Simulation summary

Task: estimate the PBEsol+SOC result for Sc2FeCuCo4C2 (No. 139) (remark: doubtful: the cell and its end members may not have kept one structure).
Answer: energy relative to the composition-weighted average of ScFeCo2C and ScCuCo2C in their P4/mmm forms -6.141 meV/atom

Q: What does HSE12 give for Y2ErAuZn2 (No. 164)?
A: The density of electronic states g(E) within roughly 0.2 eV on either side of the Fermi level is 0.533 states/eV per atom, the spin polarisation in the vicinity of the Fermi level is 0.26 % and the largest atomic spin magnetic moment is 3.065 μ_B.

Q: What does HSE06+D3 give for ZrSSe (No. 11) (biaxial ε∥ = +1.5%, (100) plane)?
A: The cell length a is 6.162 angstrom, the b-axis lattice constant is 3.777 angstrom, the lattice parameter c is 6.528 angstrom, the D_calc is 4.422 g/cm³, the mean nearest-neighbor separation is 2.604 angstrom and the shortest bond length from Se to its first coordination sphere is 2.691 angstrom.

Task: estimate the DFT-r2SCAN result for CsRbSn2O3 (No. 166) (biaxial ε∥ = -2.4%, (10-10) plane) (remark: without LO-TO splitting).
Answer: highest Γ-point phonon frequency 707 cm-1

Q: What does GFN1-xTB (tight binding) give for TiPtS2Se2 (No. 164) (at 3 GPa) (remark: doubtful: it relaxed to a cell whose proportions differ from the given one's by over 8%)?
A: The lowest optical-branch frequency at the BZ center (negative for an imaginary mode) is 30.29 cm-1.

Q: What does HSE12s+SOC give for wolframite-type ScTaO4 (P2/c)?
A: The calculated min. direct gap is 6.199 eV.

Task: estimate the DFT-HSE06 result for TaCu3 (No. 221).
Answer: average volume per atom 13.8 Å3/atom

Task: estimate the DFT-PBEsol result for SrBi2O6 (No. 162) (biaxial ε∥ = +3%, (10-10) plane).
Answer: average volume per atom 16.5 Å3/atom
Experiment gives unstrained SrBi2O6 (P-31m) a volume of 15.77 Å³/atom (diffraction).

Task: estimate the WC result for Al2GeSi (No. 8).
Answer: formation energy 0.12 eV atom⁻¹

Task: estimate the DFT-PBEsol result for Mg6La4CdAg (No. 42).
Answer: bulk modulus 40 GPa

Task: estimate the DFT-PBEsol result for Ti6Li2ZnSn3 (No. 12).
Answer: calculated bandgap energy 0.00 eV

Task: estimate the DFT-PBEsol result for PtIn2 (No. 225).
Answer: formation energy -0.48 eV atom⁻¹